Computed values

At the DFT (r2SCAN) level, tetragonal Ni₅Nb₃Ti₂ in P4/mmm, tetragonal shows a volume per atom of 13.8 Å³ per atom. According to DFT (r2SCAN), ZnTiF6 in Fm-3m (at 8 GPa) has a volume per atom of 13.7 Å³ per atom. According to PET-OMAD-S (machine-learned potential), tetragonal ZnBaSb₂ in P4/nmm, tetragonal ((001) in-plane biaxial strain of +0.8%) has an E_strain of 0.915 meV/atom and an average in-plane stress (σ_xx + σ_yy)/2 (tensile > 0) of 0.624 GPa. At the DFT (r2SCAN) level, triclinic GaKBr₆ in P1, triclinic (uniaxial [001] strain of -2%) shows a volume per atom of 37.5 Å³ per atom. According to DFT-PBEsol, rhombohedral Mn₃TeO₆ in R-3, rhombohedral (remark: doubtful: two programs disagree under PBEsol) has a R at 589 nm of 13.77 %, an optical constant n at 589 nm of 2.027 and an extinction coefficient κ (λ = 589 nm) of 0.490. At the r2SCAN+D3(BJ) level, monoclinic Se₃Te₂ in Cc, monoclinic shows a conduction-band effective mass of 0.39 m_e. According to rev-vdW-DF2, orthorhombic HoSCl in Pmmn, orthorhombic (at p = 8 GPa) has a cell parameter a of 3.900 Å, a unit-cell edge length b of 5.073 Å, a lattice parameter c of 6.676 Å, a mass density of 5.845 g/cc, a mean nearest-neighbor separation of 2.610 Å and a distance from sulfur to the closest atom in its first coordination shell of 2.622 Å. According to vdW-DF-cx, a 2D form of In₂TeSe has an average in-plane Young's modulus Y_2D of 45.78 N/m. Experiment gives UK2O4 (I4/mmm) a volume of 17.62 Å³/atom (diffraction). At the DFT (r2SCAN) level, tetragonal UK₂O₄ in I4/mmm, tetragonal shows a volume per atom of 17.8 Å³ per atom. According to DFT (LDA), tetragonal CuPdSrGe₂ in I-4m2, tetragonal has an electronic density of states near the Fermi level (within about 0.2 eV) of 0.473 states/eV per atom. At the DFT-PBEsol level, monoclinic Sn₄Ag₂In in C2/m, monoclinic (keeping the PdAg₂Sn₄ lattice) shows an electronic density of states near the Fermi level (within about 0.2 eV) of 0.395 states/eV per atom. According to DFT (r2SCAN), orthorhombic Ir₃FeHf₂ in Cmmm, orthorhombic has a longitudinal sound velocity v_l (polycrystalline) of 4.406 km/s, a transverse sound velocity v_t of the polycrystalline aggregate of 2.175 km/s and a Debye temperature from elastic wave velocities of 289.5 K. According to vdW-DF3-opt1, rhombohedral C in R-3m, rhombohedral (+1% uniaxial deformation along [0001], cell otherwise fixed) has an E_strain of -0.046 meV/atom and a uniaxial stress (tension positive) of 0.411 GPa. At the DFT (r2SCAN) level, SrZrO3 in Pnma (+3% biaxial strain in the (100) plane, other dimensions held) shows a conduction-band effective mass of 0.68 m_e. When C4H7I2NS2 (Cc) is measured, a = 16.121, b = 5.95, c = 13.105 Å (293 K, X-ray diffraction, on the paper's own axes). According to DFT (r2SCAN), C4H7I2NS2 in Cc has a cell parameter a of 16.44 Å, a unit-cell edge length b of 5.996 Å, a mass density of 2.520 g/cc, a mean nearest-neighbor separation of 1.410 Å, a conventional unit-cell parameter β of 126.8 deg and a distance from nitrogen to the closest atom in its first coordination shell of 1.321 Å. According to DFT (LDA), NbW6Al in P4/mmm has an electronic density of states near the Fermi level (within about 0.2 eV) of 0.757 states/eV per atom. At the DFT-PBEsol level, AuCu2Al in P4/mmm shows a Debye temperature from elastic wave velocities of 301.9 K. According to EAM (force field), Co2Pd2Fe in I4mm has an elastic stiffness c44 of 94.49 GPa, a Poisson's ratio from the Hill-averaged bulk and shear moduli of 0.365, a longitudinal sound velocity v_l (polycrystalline) of 5.015 km/s, a transverse sound velocity v_t of the polycrystalline aggregate of 2.314 km/s and a Debye temperature from elastic wave velocities of 332.2 K. According to DFT (r2SCAN), monoclinic MoTaTi₂GeSi in Pm, monoclinic has a volume per atom of 15.5 Å³ per atom. At the optB88-vdW level, rhombohedral MnLaP₂ in R-3m, rhombohedral (keeping the LaTiP₂ lattice) shows an electronic density of states near the Fermi level (within about 0.2 eV) of 0.795 states/eV per atom, a mean Fermi speed of 3.240 10⁵ m/s, a spin polarization ratio near the Fermi energy of 8.29 % and a highest spin moment of any atom of 2.919 μ_B. At the DFT-PBEsol level, rhombohedral Ag₃Rb₃As₂ in R-3m, rhombohedral shows a theoretical bandgap energy of 1.29 eV. According to hybrid DFT (HSE06), orthorhombic PdNiZr₂ in Pmc2₁, orthorhombic has an electronic density of states near the Fermi level (within about 0.2 eV) of 0.423 states/eV per atom. At the MACE-MPA-0+D3(BJ) (machine-learned potential) level, rhombohedral AlScYLaO₆ in R3, rhombohedral ((0001) in-plane biaxial strain of +0.8%) shows a volume per atom of 11.9 Å³ per atom. At the DFT (r2SCAN) level, tetragonal Zn₃Mn₂Zr in P4/mmm, tetragonal shows a cell parameter a of 3.119 Å, a lattice parameter c of 9.640 Å, a mass density of 7.035 g/cc, a mean nearest-neighbor separation of 2.691 Å, a distance from zinc to the closest atom in its first coordination shell of 2.648 Å and a d_max from Zn to its first coordination shell of 3.119 Å.